Crystal, Space group, Case, Method, Remark, Result, experiment
tetragonal HI2Rb, "I4/mcm, No. 140", fixed CsHI2 cell, HSE06 hybrid DFT, -, theoretical minimum direct band gap 4.498 eV, -
tetragonal Al4SrY, "I-4m2, No. 119", -, PET-OMat-S (machine-learned potential), -, lowest zone-center optical phonon frequency (negative if imaginary) 98.61 cm^-1, -
orthorhombic TaW3, "Immm, No. 71", "biaxial ε_∥ = -1%, (001) plane", mBEEF, -, V/N 16 Å3/atom, -
MgCdHgZnS4, Pm, -, DFT (PBEsol), -, aggregate shear-wave velocity V_S 2.034 km s⁻¹; Debye temperature from elastic constants 240.3 K, -
TiPtCuAl, F-43m, -, r2SCAN meta-GGA, -, unit cell dimension a 6.114 angstrom; ρ 9.690 g/cm³; mean NN distance 2.648 angstrom, -
tetragonal CdGaSrZn2, "I4mm, No. 107", -, r2SCAN meta-GGA, -, E_form -0.3 eV/atom, -
indium(II) telluride-II, -, +3% [001]/[110] shear strain, SCAN, -, theoretical band gap 0.0 eV, "unstrained InTe (I4/mcm): band gap = 0.22 eV (polycrystal, optical absorption)"
monoclinic ordered InTe0.25S0.75, "Pm, No. 6", -, TASK, -, theoretical band gap 1.1 eV, -
rhombohedral Ba2Ca3Ge, "R-3m, No. 166", -, DFT (PBEsol), without LO-TO splitting, highest phonon wavenumber at q = 0 (without LO–TO splitting) 216 cm^-1, -
tetragonal MnTa2Ti, "P4/mmm, No. 123", -, SevenNet-l3i5 (machine-learned potential), without LO-TO splitting, highest phonon wavenumber at q = 0 (without LO–TO splitting) 209 cm^-1, -
Rb2ZrBr6, I4/m, -, B1WC, -, theoretical minimum direct band gap 3.917 eV, -
TlPbGaBr6, P3, -, r2SCAN meta-GGA, -, ρ 5.430 g/cm³; mean NN distance 2.678 angstrom; unit cell dimension a 7.259 angstrom; lattice parameter c 6.437 angstrom; first-shell ⟨d⟩ at the Br site 2.561 angstrom, -